* Li6AsSb in P-6m2, (11-20) surface, 6.7 Å film: PBEsol ionisation energy 4.20 eV
* Sc3BiS6 (010) surface in P2_1/m, no. 11, 3.8-Å-thick slab: TM (remark: doubtful: it includes the strain energy of another functional's geometry) specific surface energy 0.51 J/m2
* M-type yttrium tantalate, palladium incorporated on the yttrium sublattice (Pd_Y), substitution level 1/4: GAM (remark: doubtful) computed largest spacing between adjacent energy levels near the Fermi level 2.646 eV; vs expt.: undoped YTaO4 (C2/c): band gap 5.0 eV (transmittance)
* Ga2PAs (010) surface in P2_1/m, no. 11, 13.7-Å-thick slab: PBEsol specific surface energy 0.82 J/m2
* TaCo3 (100) surface in I4/mmm, no. 139, 3.6-Å-thick slab: BEEF-vdW (remark: doubtful: it includes the strain energy of another functional's geometry) specific surface energy 2.78 J/m2
* Zr2In (11-20) surface in P6_3/mmc, no. 194, 10.0-Å-thick slab: PBEsol specific surface energy 1.62 J/m2
* Nb2Pt9Al in P4/mmm, no. 123, gold incorporated on the platinum sublattice (Au_Pt) (site 3 of 4), substitution level 1/18: r²SCAN+D3(BJ) substitutional energy 1.46 eV
* Ti4CuGa5 (110) surface in P4/m, no. 83, 8.8-Å-thick slab: PBEsol computed band gap E_g 0.00 eV